Rb3BAs2 (Immm); r2SCAN+rVV10; G-modulus: 7 GPa; Young's modulus: 18 GPa
FeSi-type RuSi (P2_13); r2SCAN+rVV10; mass density: 8.29 g/cm³; energy relative to the most stable decomposition products: -76 meV per atom; energy of cohesion: 6.42 eV atom⁻¹; vs expt.: density 8.25 g/cm³ (FeSi type)
monoclinic Sc3K3Po2Se4 (C2/m); r²SCAN; mass density: 4.69 g/cm³; energy relative to the most stable decomposition products: 32 meV per atom; energy of cohesion: 4.05 eV atom⁻¹
triclinic Zr7AgSr16O32 (P-1); r2SCAN0; atomic volume: 15.1 Å3/atom
SiC2 (Pna21); r²SCAN; energy separation to the next conduction band at the CBM: 0.73 eV; closest approach in energy of the top valence band to the next lower band around the VBM: 0.89 eV; hole effective mass in the lightest direction: 0.34 mₑ; hole effective mass in the heaviest direction: 0.84 mₑ; energy separation between the VBM and the opposite-spin valence band edge: 0.00 eV; vertical energy spacing from the valence band edge to the next band below: 1.16 eV
orthorhombic Ta4Ba5O14 (Amm2); r²SCAN; mass density: 7.63 g/cm³; energy relative to the most stable decomposition products: 65 meV per atom; energy of cohesion: 6.73 eV atom⁻¹; total density of states (TDOS) at EF: 0.27 per eV per atom
orthorhombic Y3GeC (Pnma); PBEsol; E_form: -0.63 eV atom⁻¹
orthorhombic Zr8CsSi8Sb4Te4 (Cmmm); r2SCAN+rVV10; G-modulus: 40 GPa; Young's modulus: 98 GPa
tetragonal Ga2ZnSiAs4 (P-42m); r2SCAN+rVV10; atomic volume: 21.9 Å3/atom
CsAu5 (P6/mmm); r²SCAN; E_form: -0.17 eV atom⁻¹
M'-type TaTmO4; r²SCAN; mass density: 9.67 g/cm³
Cu4Au4Te (P4/nmm); r²SCAN; atomic volume: 16.1 Å3/atom
YHf3N5 (Cmcm); HSE06; calculated minimum vertical gap between the valence and conduction bands: 1.51 eV; mass density: 10.23 g/cm³; energy relative to the most stable decomposition products: -36 meV per atom
CdAl3SiP5 (P21); HSE06; calculated Eg: 2.55 eV
tetragonal PdBe3Cd16S20 (100) surface (I-4); r²SCAN (remark: perhaps lowered by a distortion); γ_surf: 0.68 J/m²
cubic AcCsTe2 (Fd-3m); HSE06; calculated minimum vertical gap between the valence and conduction bands: 2.33 eV; calculated electronic band gap Eg with SOC included: 2.06 eV
orthorhombic MgCuLiSiO4 (C222_1); HSE06; magnetization M: 0.00 μB per atom
orthorhombic MoAg2O4 (010) surface (Pnma), slab: large; the study of adsorption in HSE06 (starting from r2SCAN+rVV10's structures); CO adsorption energy (HSE06): -0.76 eV; H2O adsorption energy (HSE06): -0.52 eV; adsorption energy of CO relative to that of H2O at the HSE06 level: -0.24 eV
monoclinic Fe2Ni13O16 (C2/m); HSE06; magnetization M: 0.00 μB per atom
tetragonal RuLaSi (P4/nmm); r2SCAN+rVV10; E_form: -0.83 eV atom⁻¹
Cr3Si-type Mo3Si; r²SCAN; E_form: -0.33 eV atom⁻¹; vs expt.: formation enthalpy -125.2 kJ/mol (298 K, combustion calorimetry)
triclinic GaLiSiTeSe3 (P1); r2SCAN+rVV10; G-modulus: 18 GPa; Young's modulus: 45 GPa
Ba9Pd6O2 (R3), (2-1-16) surface; r²SCAN; γ_surf: 0.51 J/m²
Zn3Ge5Re4O6N10 (R3m); PBEsol; atomic volume: 10.4 Å3/atom
monoclinic GeSi3H2Br2 (Pm); r2SCAN+rVV10; bulk modulus B0: 26 GPa
rhombohedral ScLaO3 (R3c); HSE06; E_form: -3.65 eV atom⁻¹
rhombohedral AuYS2 (R-3m); r2SCAN+rVV10; E_form: -1.47 eV atom⁻¹
cubic Sn2Zr6C (Fm-3m); r²SCAN; mass density: 7.17 g/cm³; energy of cohesion: 5.90 eV atom⁻¹; total density of states (TDOS) at EF: 0.344 per eV per atom
rhombohedral Bi2Sb2Te3 (R-3m); r2SCAN+D4; atomic volume: 33.9 Å3/atom
monoclinic Al3CuPN5 (101) surface (P2_1); r²SCAN; ionization potential: 4.12 eV
trigonal Ga2MgLuSrSe6F (2-1-11) surface (P312); r2SCAN+rVV10; γ_surf: 0.55 J/m²
rhombohedral ZnMg3O4 (01-18) surface (R-3m); r²SCAN; γ_surf: 1.02 J/m²